First-principles data

Q: What does HSE12s+SOC give for tetragonal intermetallic Ta3Ru (P4/mmm)?
A: The calculated band gap E_g is 0.0 eV.

Q: What does WC give for L10 VPt?
A: The ρλ perpendicular to the c-axis is 7.840 10⁻¹⁶ Ω m² and the c-axis resistivity scaling figure of merit (ρ_0λ) is 10.05 10⁻¹⁶ Ω m².

Q: What does PET-OMat-S+D3(BJ) (machine-learned potential) give for Sn2PtS4Se2 (P3m1)?
A: The volume per atom is 22 A^3/atom.

When CaB2O4 (Pccn) is measured, the volume is 10.35 Å³/atom (diffraction).
Q: What does SCAN+rVV10 give for orthorhombic CaB2O4 (calcium metaborate) (Cccm)?
A: The volume per atom is 10 A^3/atom.